Computed values

- Al1 N1 (space group #225): HSE06 computed band gap 5.8 eV [experiment: Al1 N1 (wurtzite, P63mc): band gap = 6.3 eV (298 K)]
- scheelite-type HfSiO4: HSE06@PBE computed band gap 6.9 eV [experiment: HfSiO4 (amorphous): band gap = 6.0 eV]
- Cu2AlGaO4 (space group P-3m1), -3% biaxial strain in the (0001) plane, other dimensions held: GW (G0W0@PBEsol) computed band gap 2.5 eV [experiment: unstrained CuAl0.5Ga0.5O2 (alloy, R-3m): band gap = 2.84 eV (optical absorption)]
- Cu2InGaO4 (space group P2/m): PW91 computed band gap 0.6 eV
- cubic perovskite PbZrO3, at 4 GPa: HSE06@PBE computed band gap 3.5 eV
- Co7 Ge6 Ti4 (space group #229), at 6 GPa: PBEsol computed band gap 0.0 eV
- L10 CoPt (space group P4/mmm), spins ferromagnetic: LDA computed band gap 0.0 eV [experiment: CoPt (phase not stated): band gap = 0 eV (metallic, no gap)]
- Fe1 Ni2 (space group #139), under biaxial strain of +2.4% in the (001) plane: PBEsol computed band gap 0.0 eV
- Cl2 N1 P1 Sn2, two-dimensional structure: HSE06@PBE computed band gap 1.5 eV
- Mo1 Ta1 W1 (space group #42), uniaxially strained by -3% along [100]: PBE computed band gap 0.0 eV
- Al8 Cu1 Pt1 Ru6 (space group #47): LDA computed band gap 0.0 eV
- Cl1 F1 H1 Rb1 (space group #46): HSE06 computed band gap 6.6 eV
- Cd1 Te2 Zn1 (space group #156), uniaxially strained by -0.8% along [1-100]: HSE06@PBE computed band gap 1.5 eV
- Cd1 Ge1 O7 Si1 Sn1 (space group #1), under biaxial strain of +1% in the (001) plane: PBEsol computed band gap 1.8 eV
- ZrGeO4 (space group P-4m2): PBEsol computed band gap 0.9 eV
- O2 Si1 (space group #15), uniaxially strained by +3% along [001]: PBE computed band gap 5.4 eV [experiment: unstrained O2 Si1 (phase not stated): band gap = 8.8 eV (approximate value)]
- luzonite-type Ga3AlAs4: mBJ computed band gap 1.8 eV [experiment: Ga0.75Al0.25As (alloy, F-43m): band gap = 1.81 eV (film, 300 K, direct, reflectivity)]
- BiSb3SeTe5 (space group R3m): r²SCAN+D3(BJ)-ATM computed band gap 0.2 eV
- CeY (space group R-3m): r2SCAN computed band gap 0.0 eV
- Ge3 N8 Si3 (space group #6), at 6 GPa: PBE0 computed band gap 5.9 eV
- PbMg3Se2Te2 (space group Cm): HSE06@PBE computed band gap 2.3 eV
- hexagonal Ge2Sb2Te5 (space group #164): HSEsol computed band gap 0.6 eV [experiment: optical gap = 0.5 eV (hexagonal)]
- C1 N4 Si2 (space group #41), under biaxial strain of +1.2% in the (001) plane: HSE06@PBE computed band gap 5.7 eV
- Mo1 O6 W1 (space group #103), under biaxial strain of +1% in the (110) plane: PBEsol computed band gap 0.6 eV